DFT results

Formula, Space group, System, Method, Remark, Result, measured
trigonal carbon diselenide, No. 164, -, hybrid DFT (HSE06), doubtful: it includes the strain energy of another functional's geometry, energy relative to the Pnma phase 884.8 meV atom⁻¹, -
trigonal InAl2NAs2, No. 156, -, DFT (PBEsol), -, E_form -0.19 eV atom⁻¹, -
cubic strontium lithium hydride, No. 221, constrained to the LiBaH3 lattice, DFT (PBEsol), doubtful, static relative permittivity 28.2, -
tetragonal MgZnSiAl2, No. 107, under uniaxial strain of +1% in the [110] direction, DFT (r2SCAN), -, a-axis lattice constant 4.038 Å; unit-cell parameter c 10.81 Å; theoretical density 3.235 g/cm3; nearest-neighbor distance averaged over all atoms 2.544 Å; shortest Mg–X distance (X in the first shell) 3.007 Å; longest Mg bond length in the first coordination shell 3.509 Å, -
trigonal Ga3Al3P4N2, No. 156, -, PET-OMat-S+D3(BJ) (machine-learned potential), -, E_form -0.46 eV atom⁻¹, -
monoclinic HgCd2SSe2, No. 8, -, DFT (LDA), -, computed E_g 0.00 eV, -
hexagonal La2PdAs2, No. 194, -, DFT (PBEsol), -, electronic DOS in a window of about ±0.2 eV centered on the Fermi energy 0.233 states/eV per atom, -
Pb2HfNbSe6, P4/mmm, -, DFT (PBEsol), -, average volume per atom 26.3 Å3/atom, -
tetragonal ScCoC, No. 131, (100)-layered antiferromagnetic order, DFT (PBEsol), -, theoretical density 5.109 g/cm3; nearest-neighbor distance averaged over all atoms 1.952 Å, -
rhombohedral Cu7S5SeTe, No. 160, -, DFT (r2SCAN), -, average volume per atom 18.6 Å3/atom, -
monoclinic Ti2PdNiSi4, No. 6, -, r²SCAN+rVV10, -, E_form -0.53 eV atom⁻¹, -
triclinic C6H8N3O5Re, No. 2, -, rVV10, doubtful, average electron effective mass 7.50 m0, -
PbN3Cl, P21/m, -, DFT (PBEsol), -, static relative permittivity 33.8, -
hexagonal YbPd3B2, No. 191, -, PET-OMat-S (machine-learned potential), -, average volume per atom 13.8 Å3/atom, -
Hf3VO8, P-4m2, -, DFT (r2SCAN), -, maximum site-projected spin moment 1.110 Bohr magnetons, -
tetragonal AgCrRh2, No. 123, -, r²SCAN+SOC, -, computed E_g 0.00 eV, -
cubic MnCo2Sn, No. 225, under uniaxial strain of +1% in the [110] direction, DFT (r2SCAN), -, average volume per atom 13.2 Å3/atom, unstrained MnCo2Sn (Fm-3m): volume 13.57 Å³/atom (diffraction)
orthorhombic Ta6CrMo5, No. 71, -, DFT (PBEsol), -, elastic-constant Debye temperature T_D 326.0 K, -
cubic NiCu, No. 221, constrained to the IrCu lattice, DFT (PBEsol), -, net magnetic moment μ 0.10 μB per atom, -
rhombohedral Mo7Co6, No. 166, under uniaxial strain of +3% in the [1-100] direction, CHGNet 0.3.0 (machine-learned potential), -, average volume per atom 13.3 Å3/atom, -
monoclinic ordered K0.4Na0.6Br, No. 12, -, RS-DDH, -, computed E_g 6.91 eV, -
orthorhombic NbV2P, No. 63, -, DFT (LDA), -, electronic DOS in a window of about ±0.2 eV centered on the Fermi energy 0.617 states/eV per atom, -
monoclinic ordered SnSe0.5Te0.5, No. 8, -, DFT (LDA), -, computed E_g^dir 0.656 eV, -
rhombohedral ordered W0.5Mo0.5O3, No. 160, -, r²SCAN0, -, computed E_g^dir 4.364 eV, -